How well do first-principles methods describe ferroelectric LiNbO3 (R3c)?

Volume. Calculations give 10.58 Å³/atom with DFT (r2SCAN), 10.53 Å³/atom with hybrid DFT (HSE06), 10.4 Å³/atom with N12, 10.5 Å³/atom with vdW-DF3-opt1, 10.53 Å³/atom with PET-MAD-S 1.6 (machine-learned potential), 10.49 Å³/atom with r2SCANh, 10.37 Å³/atom with PET-MAD-S 1.6+D3(BJ) (machine-learned potential), 10.55 Å³/atom with PBE+D3, 10.52 Å³/atom with MS2, 10.89 Å³/atom with DFT-PBE, 10.23 Å³/atom with PET-OMAD-S+D3(BJ) (machine-learned potential), 10.17 Å³/atom with DFT (LDA), 11.27 Å³/atom with vdW-DF and 10.28 Å³/atom with HSEsol. Experiment gives 10.62 Å³/atom (300 K, diffraction), 10.62 Å³/atom (293 K, diffraction), 10.62 Å³/atom (diffraction) and 10.63 Å³/atom (293 K, diffraction).

C66. Calculations give 75.5 GPa with DFT (LDA), 72.2 GPa with hybrid DFT (HSE06), 72.8 GPa with PBE0, 78.9 GPa with HSE06+D3, 69.1 GPa with rev-vdW-DF2, 58.5 GPa with BLYP, 68.1 GPa with revPBE+D3, 68.9 GPa with DFT-PBEsol, 67.7 GPa with PBE+D3, 72.3 GPa with DFT (r2SCAN), 69.5 GPa with optB86b-vdW, 62.1 GPa with vdW-DF2, 62.2 GPa with DFT-PBE and 54.7 GPa with RPBE. Experiment gives 72.8 GPa (single crystal, congruent composition) and 75 GPa (single crystal, constant electric field).

C11. Calculations give 216 GPa with r2SCAN+D3, 207 GPa with PBE0, 188 GPa with AM05, 170.8 GPa with MACE-MPA-0 (machine-learned potential), 219 GPa with DFT (LDA), 171.4 GPa with SevenNet-0+D3(BJ) (machine-learned potential), 193.7 GPa with PET-MAD-S 1.6 (machine-learned potential), 202.2 GPa with DFT-PBEsol, 161 GPa with RPBE, 215 GPa with r2SCAN+rVV10, 229 GPa with HSE06+D3, 205 GPa with hybrid DFT (HSE06), 164 GPa with revPBE and 206.8 GPa with DFT (r2SCAN). Experiment gives 198 GPa (single crystal).